Computed values

Compound  Symmetry  Case  Theory  Result  measured
orthorhombic Sc₃BN₄  #44  -  PET-OMat-S (machine-learned potential)  volume 13 A^3/atom  -
Cs3AuGe4  Pmmn  -1.5% uniaxial strain along [010]  DFT-r2SCAN  a 7.290 angstrom; b 12.96 angstrom; unit-cell edge length c 6.168 angstrom; D_calc 5.051 g/cm³; avg. NN distance rNN 2.962 angstrom; d_min(Ge–first shell) 2.545 angstrom  Cs3AuGe4 (Pmmn): a = 7.179, b = 12.993, c = 6.122 Å (on the paper's own axes)
triclinic C₇H₆ClNO₂  #2  -  HSE06+D3  calculated bandgap 4.7 eV  -
monoclinic Ag₂CdSiSe₂Te₂  #7  -  PET-OMat-S (machine-learned potential)  E_f -0.3 eV per atom  -
CeRuSbO  P4/nmm  -  MS1  net magnetization 0.2 μ_B/atom  -
rhombohedral Mg₂IrCuO₆  #146  -  PET-OMat-S (machine-learned potential)  compression modulus 140 GPa  -
WCo2Ni  P4/mmm  -1.2% uniaxial strain along [001]  DFT-r2SCAN  a 3.641 angstrom; unit-cell edge length c 3.428 angstrom; D_calc 13.17 g/cm³; avg. NN distance rNN 2.500 angstrom; d_min(Ni–first shell) 2.500 angstrom; distance from Ni to its farthest first-shell neighbor 2.575 angstrom  -
tetragonal Au₄Cu  #139  -  DFT-r2SCAN  calculated bandgap 0.0 eV  -
monoclinic In₂STe₂  #12  -  HSE06+D3(BJ)  calculated bandgap 2.0 eV  -
Ru3Pd3Al5Sn  Cmm2  +1% biaxial strain in the (001) plane  DFT-r2SCAN  electronic DOS in a window of about ±0.4 eV centered on the Fermi energy 0.221 states/eV per atom; energy relative to the unstrained structure 2.948 meV atom⁻¹; direction-averaged in-plane stress σip (positive for tension) 3.326 GPa  -
tetragonal ScTi₄Ga₅  #123  -  PET-OMat-S (machine-learned potential)  minimum optical phonon frequency ω_min at the Γ point (imaginary modes negative) 63.11 cm-1  -
monoclinic SnGeSeTe  #11  -  DFT (LDA)  hole eff. mass (directional harmonic avg.) 0.295 m_0  -